Calculated properties

Q: What does DFT (r2SCAN) give for the neutral Ca vacancy in strontium calcium titanium oxide (SrCaTi2O6) (I-42m) (40-atom cell)?
A: The computed largest eigenvalue gap in the neighborhood of the Fermi level is 2.456 eV and the computed E_LUMO − E_HOMO is 0.000 eV.

Q: What does HSE06@PBE give for a neutral Te vacancy (site 1 of 3) in Cd8SSeTe6 (Pmm2) (32-atom cell)?
A: The computed largest eigenvalue gap in the neighborhood of the Fermi level is 1.174 eV and the computed E_LUMO − E_HOMO is 1.174 eV.

Task: estimate the HSE03 result for In on the Sn site (site 2 of 2) in mercury zinc tin phosphide (HgZn2Sn3P6) (P-4m2) (1 in 6).
Answer: computed largest eigenvalue gap in the neighborhood of the Fermi level 0.591 eV and computed E_LUMO − E_HOMO 0.000 eV

Experiment gives PbFCl (P4/nmm) a band gap of 5.2 eV (single crystal, reflection spectroscopy).
Task: estimate the DFT (LDA) result for matlockite (PbFCl).
Answer: computed largest eigenvalue gap in the neighborhood of the Fermi level 3.147 eV and computed E_LUMO − E_HOMO 3.147 eV

Task: estimate the WC result for a neutral O vacancy (next to 1 Si and 2 Sn) in Sn3SiO8 (Immm) (36-atom cell).
Answer: computed largest eigenvalue gap in the neighborhood of the Fermi level 1.439 eV and computed E_LUMO − E_HOMO 1.439 eV

Task: estimate the optB88-vdW result for a neutral Si vacancy (next to 1 Ge and 3 Si) in GeSi3 (Pmn21) (32-atom cell).
Answer: computed largest eigenvalue gap in the neighborhood of the Fermi level 0.235 eV and computed E_LUMO − E_HOMO 0.000 eV

Task: estimate the WC result for Cl on the Se site in HgZnSSe (Pmm2) (1 in 8).
Answer: computed largest eigenvalue gap in the neighborhood of the Fermi level 0.257 eV and computed E_LUMO − E_HOMO 0.000 eV

Experiment gives MgCl2 (R-3m) a band gap of 9.2 eV.
Q: What does PBE0@PBE give for α-MgCl2 (R-3m)?
A: The computed largest eigenvalue gap in the neighborhood of the Fermi level is 7.737 eV and the computed E_LUMO − E_HOMO is 7.737 eV.

Task: estimate the mBJ result for K2PtS2 (C2/m).
Answer: computed largest eigenvalue gap in the neighborhood of the Fermi level 1.997 eV and computed E_LUMO − E_HOMO 1.997 eV

Task: estimate the HSE06@PBE result for ordered Mg0.5Cd0.5Te (P3m1).
Answer: computed largest eigenvalue gap in the neighborhood of the Fermi level 2.100 eV and computed E_LUMO − E_HOMO 2.100 eV

Task: estimate the hybrid DFT (HSE06) result for scandium aluminum oxide (ScAlO3) (R3c).
Answer: computed largest eigenvalue gap in the neighborhood of the Fermi level 6.611 eV and computed E_LUMO − E_HOMO 6.611 eV

Task: estimate the DFT (LDA) result for HfZr2TiO8 (I-4).
Answer: computed largest eigenvalue gap in the neighborhood of the Fermi level 3.433 eV and computed E_LUMO − E_HOMO 3.433 eV

In experiments on undoped SiC (8-layer polytype, P63mc), the band gap is 2.8 eV (optical).
Q: What does GFN1-xTB (tight binding) give for B on the C site (site 2 of 5) in SiC (P3m1) (1 in 20)?
A: The computed largest eigenvalue gap in the neighborhood of the Fermi level is 1.704 eV and the computed E_LUMO − E_HOMO is 0.000 eV.

Q: What does DFT (r2SCAN) give for the neutral P vacancy (site 2 of 2) in LaYP2O8 (I-4m2) (36-atom cell)?
A: The computed largest eigenvalue gap in the neighborhood of the Fermi level is 2.660 eV and the computed E_LUMO − E_HOMO is 1.170 eV.

In experiments on BaTiO3 (P4mm), the band gap is 3.25 eV.
Q: What does hybrid DFT (HSE06) give for rhombohedral BaTiO3?
A: The computed largest eigenvalue gap in the neighborhood of the Fermi level is 3.739 eV and the computed E_LUMO − E_HOMO is 3.739 eV.

Experiment gives Mg0.5Zn0.5O (alloy) a band gap of 4.5 eV (film, metastable solid solution).
Q: What does DFT-PBE give for La on the Mg site (site 2 of 2) in ordered Mg0.5Zn0.5O (P3m1) (12.5% La) (remark: doubtful)?
A: The computed largest eigenvalue gap in the neighborhood of the Fermi level is 1.368 eV.